Computed values

Compound  Symmetry  System  experiment  Theory  Remark  Result
cubic Co  Fm-3m, No. 225  (111)-layered antiferromagnetic order  Co (cubic close-packed (fcc), nanocrystalline, Fm-3m): ordered moment 1.8 μB (film, 21.6 nm, for Co, 300 K, SQUID magnetometry)  r2SCAN  -  average DOS within approximately ±0.4 eV of the Fermi level 1.221 states/eV per atom; largest single-site spin moment (m_max) 1.488 μB
orthorhombic HfZr2TiN4  Imma, No. 74  Imma ordering, 62% unlike pairs  -  LDA  -  average DOS within approximately ±0.4 eV of the Fermi level 0.383 states/eV per atom
CrVS4  P2/m  -  -  PBE+D3(BJ)  -  average DOS within approximately ±0.4 eV of the Fermi level 0.519 states/eV per atom; largest single-site spin moment (m_max) 1.841 μB
tetragonal CoTl3  P4_2/mnm, No. 136  -  -  PBEsol  -  average DOS within approximately ±0.4 eV of the Fermi level 0.561 states/eV per atom; spin polarization ratio near the Fermi energy -2.07 %; largest single-site spin moment (m_max) 0.886 μB
monoclinic Hf3WTi2N6  C2/m, No. 12  same cell size and shape as Hf3ZrTi2N6  -  optB88-vdW  -  average DOS within approximately ±0.4 eV of the Fermi level 0.470 states/eV per atom
tetragonal Pt8Bi2Te  P4/mmm, No. 123  P = 3 GPa  -  PBEsol  -  average DOS within approximately ±0.4 eV of the Fermi level 0.421 states/eV per atom
orthorhombic W2MoS6O3  Cmmm, No. 65  P = 1 GPa  -  PBE  -  average DOS within approximately ±0.4 eV of the Fermi level 0.306 states/eV per atom
monoclinic Co4Ge7Si  C2, No. 5  uniaxial ε_[100] = +1.5%, ε⊥ = 0  -  RPBE  -  average DOS within approximately ±0.4 eV of the Fermi level 0.427 states/eV per atom
monoclinic Zr2NbAl9  C2/m, No. 12  same cell size and shape as Ti2NbAl9  -  SCAN  -  average DOS within approximately ±0.4 eV of the Fermi level 0.285 states/eV per atom
rhombohedral Mo6Co7  R-3m, No. 166  +1.6% biaxial strain parallel to (0001), zero out-of-plane strain  -  WC  -  average DOS within approximately ±0.4 eV of the Fermi level 1.202 states/eV per atom; spin polarization ratio near the Fermi energy -6.20 %; largest single-site spin moment (m_max) 1.127 μB
orthorhombic TaVO5  Cmmm, No. 65  P = 6 GPa  -  revPBE  -  average DOS within approximately ±0.4 eV of the Fermi level 0.129 states/eV per atom
trigonal FeCo3Ni2  P3m1, No. 156  same cell size and shape as FeCo3Pd2  -  PBEsol  -  average DOS within approximately ±0.4 eV of the Fermi level 1.233 states/eV per atom; spin polarization ratio near the Fermi energy -69.46 %; largest single-site spin moment (m_max) 2.707 μB
trigonal Sn2Mo2S7Se  P3m1, No. 156  +1% axial strain in the [11-20] direction  -  PBE+D3(BJ)  -  average DOS within approximately ±0.4 eV of the Fermi level 0.189 states/eV per atom; total energy per atom referenced to zero strain 0.831 meV atom⁻¹; uniaxial normal stress (compression negative) 1.395 GPa
monoclinic Nb6CN5  P2/m, No. 10  -  -  PBEsol  -  average DOS within approximately ±0.4 eV of the Fermi level 0.430 states/eV per atom
Ti2NbCN2  Amm2  +1% biaxial strain in the (100) plane  -  r2SCAN+rVV10  -  average DOS within approximately ±0.4 eV of the Fermi level 0.376 states/eV per atom
CsFe2SiAs  I4mm  spins alternating (001) planes  -  PBEsol  -  average DOS within approximately ±0.4 eV of the Fermi level 0.799 states/eV per atom; largest single-site spin moment (m_max) 1.350 μB; energy relative to the ferromagnetically initialized state -3.39 meV per Fe atom
tetragonal W3MoGe3Si5  P4mm, No. 99  -  -  r2SCAN  -  average DOS within approximately ±0.4 eV of the Fermi level 0.127 states/eV per atom
WMo7Ir5Pt3  Pm  -  -  PBE  -  average DOS within approximately ±0.4 eV of the Fermi level 0.593 states/eV per atom
orthorhombic FeGeSi  Fmmm, No. 69  -  -  revPBE  -  average DOS within approximately ±0.4 eV of the Fermi level 0.423 states/eV per atom; largest single-site spin moment (m_max) 1.129 μB
Al3B3N4Sb2  P3m1  -  -  optB88-vdW  -  average DOS within approximately ±0.4 eV of the Fermi level 0.154 states/eV per atom
monoclinic Zr2Ta5C7  C2/m, No. 12  +1.6% axial strain in the [001] direction  -  PBEsol  -  average DOS within approximately ±0.4 eV of the Fermi level 0.302 states/eV per atom; total energy per atom referenced to zero strain 4.795 meV atom⁻¹; uniaxial normal stress (compression negative) 8.420 GPa
trigonal NbSi7C8  P3m1, No. 156  -  -  GFN1-xTB (tight binding)  -  average DOS within approximately ±0.4 eV of the Fermi level 0.221 states/eV per atom
Fe7CoNi6  P4/mmm  -1.2% uniaxial strain along [001]  -  PBEsol  -  average DOS within approximately ±0.4 eV of the Fermi level 0.957 states/eV per atom; spin polarization ratio near the Fermi energy -19.82 %; largest single-site spin moment (m_max) 2.519 μB; total energy per atom referenced to zero strain 0.915 meV atom⁻¹; uniaxial normal stress (compression negative) -2.003 GPa
Ti4Co7Ge6  Im-3m  at 8 GPa  -  PBEsol  doubtful  average DOS within approximately ±0.4 eV of the Fermi level 0.583 states/eV per atom